r2SCAN+rVV10 run on tetragonal Bi₇PdNa₈Sb₂ [No. 123] finished: theoretical density = 6.93 g cm⁻³, energy above the convex hull of competing phases = 41 meV per atom, cohesion energy = 2.41 eV atom⁻¹, DOS at the Fermi level = 0.37 per eV per atom
r2SCAN+rVV10 run on tetragonal K₂GeSiSe₄ [No. 121] finished: computed VBM–CBM gap = 1.62 eV
PBEsol, quasi-harmonic to first order run on orthorhombic IrDySi₂ [No. 63] finished: α_L (directional mean, 300 K, PBEsol) = 7.7 ×10⁻⁶ K⁻¹, PBEsol mean coefficient of linear thermal expansion (CLTE) between 300 and 1000 K = 8.3 ×10⁻⁶ K⁻¹, PBEsol Grüneisen parameter γ at room temperature = 1.49, thermal pressure coefficient αK_T at room temperature (PBEsol) = 3.23 MPa/K
r2SCAN+rVV10 run on cubic K₃HTe [No. 221] finished: V/N = 29.6 Å³/atom
DFT-r2SCAN run on hexagonal AgKCs₆O₂ [No. 187] (remark: without LO-TO splitting) finished: ω_max(Γ) = 286 cm^-1
r2SCAN+rVV10 run on tetragonal Hg₂GeSe₄ [No. 82] finished: frequency of the lowest-lying optical mode = 35 cm^-1, highest Γ-point phonon frequency including LO–TO splitting = 290 cm^-1
DFT-HSE06 run on hexagonal MgBa₂Cl₆ [No. 189] finished: computed VBM–CBM gap = 4.84 eV
r2SCAN+rVV10, from the optical spectrum run on cubic ZnHgLi₂ [No. 225] finished: ω_p,intra = 8.54 eV
r2SCAN+rVV10 run on orthorhombic RbH [No. 63] finished: V/N = 23.9 Å³/atom; vs experiment: RbH (Fm-3m): volume 27.35 Å³/atom (298 K, diffraction)
DFT-r2SCAN run on hexagonal CuYGe [No. 194] finished: spin polarization of the current (negative for minority spin) = 0.0 %, ħω_p (minimum over directions) = 1.75 eV, largest plasma energy ħω_p along any direction = 3.00 eV, bulk resistivity times mean free path, ρ_0λ = 34.7 10⁻¹⁶ Ω m², resistivity–mean free path product along the most favorable axis = 28.1 10⁻¹⁶ Ω m², product of bulk resistivity and mean free path along the least favourable axis = 64.8 10⁻¹⁶ Ω m²
DFT-r2SCAN run on tetragonal TaO₅As [No. 85] finished: magnetic moment per atom = 0.00 Bohr magnetons per atom
DFT-r2SCAN run on monoclinic SnSrS₂ [No. 6] finished: theoretical density = 4.33 g cm⁻³, energy above the convex hull of competing phases = 23 meV per atom, cohesion energy = 4.20 eV atom⁻¹